Calculated properties

At the HISS level, Ti3MoIr2 (Cmmm) shows a bulk modulus of 252 GPa.

According to HSE06, RbGdIn2I6 (R3, #146) has a bulk modulus of 9 GPa.

According to PBEsol, Cd2Mg3ZnS6 (P1) has a bulk modulus of 62 GPa.

According to rVV10, BiSAt (P21/m, #11) has a bulk modulus of 19 GPa.

According to rVV10, Sc2HfN2 (R-3m, #166) has a bulk modulus of 140 GPa.

Experiment gives BaTiO3 (rhombohedral perovskite, R3m) a bulk modulus of 124 GPa (175 K, high-pressure neutron powder diffraction). According to PET-OMAD-S (machine-learned potential), rhombohedral BaTiO3 (at 16 GPa) has a bulk modulus of 240 GPa.

At the PBEsol level, ordered In0.2Al0.8P (I-4, #82) shows a bulk modulus of 83 GPa.

At the HSE06 level, Ca2AgMg (Amm2, #38) shows a bulk modulus of 26 GPa.